[MACE-MPA-0 (machine-learned potential)] Pd5Ru (P-62m, hexagonal), -1.5% [11-20] uniaxial strain (remark: without LO-TO splitting): ω_max(Γ) = 177 cm^-1
[GGA-PBEsol] OSY (Cmce, orthorhombic) (remark: without LO-TO splitting): ω_max(Γ) = 569 cm^-1
[HSE06 hybrid DFT] NbTaW (Imma, orthorhombic) (remark: without LO-TO splitting): ω_max(Γ) = 293 cm^-1
[GFN1-xTB (tight binding)] Pd7Sn (Fm-3m, cubic) (remark: without LO-TO splitting): ω_max(Γ) = 221 cm^-1
[r2SCAN meta-GGA] NaCl-type SSc, +3.6% [110] uniaxial strain (remark: without LO-TO splitting): ω_max(Γ) = 321 cm^-1
[GGA-PBEsol] MoN4W3 (P3m1, trigonal) (remark: without LO-TO splitting): ω_max(Γ) = 742 cm^-1
[GGA-PBEsol] AlCV2 MAX phase (P6_3/mmc, hexagonal) (remark: without LO-TO splitting): ω_max(Γ) = 724 cm^-1
[PET-MAD-S 1.6 (machine-learned potential)] Cs3F4Tl (R3m, rhombohedral), (0001)-plane biaxial strain: +2%, cell clamped out of plane (remark: without LO-TO splitting): ω_max(Γ) = 221 cm^-1
[HISS] cubic AsB (F-43m, cubic) (remark: without LO-TO splitting): ω_max(Γ) = 742 cm^-1 [measured: highest zone-centre phonon = 698 cm⁻¹ (zinc blende, single crystal, 294 K, Raman spectroscopy)]
[r2SCAN meta-GGA] Al2Co3W (P4/mmm, tetragonal), biaxially strained by -0.75% in the (001) plane (remark: without LO-TO splitting): ω_max(Γ) = 408 cm^-1
[GGA-PBEsol] MgO2Zn (P6_3mc, hexagonal), 3 GPa (remark: without LO-TO splitting): ω_max(Γ) = 647 cm^-1
[HSE06 hybrid DFT] Cs2TiSe3 (Cmcm), +2% biaxial strain in the (010) plane (remark: without LO-TO splitting): ω_max(Γ) = 363 cm^-1